{"compound": "Na5AlSi2O8", "space_group": "C2, no. 5", "method": "r2SCAN", "volume [Å³/atom]": 12.4}
{"compound": "Ti2FeRh5B2", "space_group": "P4/mbm", "experiment": "saturation moment per atom = 0.23 μB (5 K, at 7 T)", "method": "r2SCAN", "largest atomic moment [μB]": 3.35, "magnetisation [T]": 0.35, "size of the spin polarisation at Fermi level [%]": 49, "lead of parallel spins over the best other order [meV per magnetic atom]": 13}
{"compound": "Rb3PtH5", "space_group": "P4/mbm", "method": "HSE06", "computed least direct gap [eV]": 4.20}
{"compound": "CoMnO3(OH)", "space_group": "P21/m, no. 11", "method": "r2SCAN", "magnetic moment [μB/atom]": 0.00}
{"compound": "USb2O6", "space_group": "C2/m, no. 12", "method": "r²SCAN+D4", "computed least direct gap [eV]": 1.43}
{"compound": "K2LiCoH6", "space_group": "Fm-3m, no. 225", "method": "PBEsol", "computed least direct gap [eV]": 1.34}
{"compound": "Sr2HfGeO6", "space_group": "I4/m, no. 87", "method": "PBE0", "volume [Å³/atom]": 12.3}
{"compound": "europium(II) metaborate (EuB2O4)", "space_group": "Fdd2, no. 43", "experiment": "EuB2O4 (Pbcn): volume = 12.34 Å³/atom (diffraction)", "method": "r2SCAN", "volume [Å³/atom]": 12.5}
{"compound": "SbAs7", "space_group": "R3", "method": "r²SCAN+rVV10", "volume [Å³/atom]": 24.7}
{"compound": "Li2SiAs2", "space_group": "Ibam, no. 72", "method": "r2SCAN", "density [g/cm³]": 3.18, "cohesive energy [eV/atom]": 3.21}
{"compound": "La3Ni", "space_group": "Pnma, no. 62", "method": "r2SCAN", "volume [Å³/atom]": 30.5}
{"compound": "cesium perchlorate (CsClO4)", "space_group": "P21/m, no. 11", "method": "HSE06", "computed band gap [eV]": 7.69}
{"compound": "tantalum dioxychloride (TaO2Cl)", "space_group": "Cmcm, no. 63", "method": "r²SCAN+rVV10", "shear modulus [GPa]": 43, "Young's modulus [GPa]": 106}
{"compound": "MnVO3", "space_group": "P-1", "method": "r²SCAN+U", "density [g/cm³]": 4.81, "energy above competing phases [meV/atom]": 13}
{"compound": "Na2ZnSe2", "space_group": "Ibam", "method": "r2SCAN", "magnetic moment [μB/atom]": 0.00}
{"compound": "Cs2PtO2", "space_group": "Immm, no. 71", "method": "r2SCAN", "shear modulus [GPa]": 26, "Young's modulus [GPa]": 69}